DFT results

Q: What does BEEF-vdW give for ordered CdSn0.5Si0.5As2 in I-42m?
A: The volume is 27.6 Å³/atom.

Task: estimate the r²SCAN result for the rubidium barium antimonide RbBaSb in F-43m.
Answer: volume 49.5 Å³/atom

Task: estimate the LDA result for LiTaIrAl intermetallic in F-43m (at 12 gigapascals).
Answer: volume 13.2 Å³/atom

Q: What does HSE give for the niobium titanium indium boride NbTi2InB in P4/mmm?
A: The volume is 16.2 Å³/atom.

Task: estimate the HSE result for Hf2Mo in P4/mmm.
Answer: volume 19.8 Å³/atom

Q: What does HSE give for ScS (scandium monosulfide) in P6_3/mmc?
A: The volume is 17.8 Å³/atom.
Experiment gives ScS (Fm-3m) a volume of 17.23 Å³/atom (diffraction).

Q: What does PET-MAD-S 1.6 (machine-learned potential) give for NbRu7 intermetallic in Fmm2?
A: The volume is 14.0 Å³/atom.

Task: estimate the r²SCAN result for ordered Ta0.5Nb0.5CoSi in P-4m2 (biaxially strained by -0.75% in the (001) plane).
Answer: volume 14.5 Å³/atom

Task: estimate the r²SCAN result for Rb2AcBiS4 in P2/m (at 4 GPa).
Answer: volume 28.5 Å³/atom

Q: What does MACE-MPA-0 (machine-learned potential) give for AgAlTe2 in R-3m?
A: The volume is 25.2 Å³/atom.
As measured, AgAlTe2 (I-42d) has a volume of 29.31 Å³/atom (diffraction).

Q: What does r²SCAN give for ordered LiSrP0.5As0.5 in P-6m2?
A: The volume is 23.0 Å³/atom.

Q: What does r²SCAN+D3(BJ) give for the tin tungsten molybdenum sulfide SnWMoS6 in Cm?
A: The volume is 19.6 Å³/atom.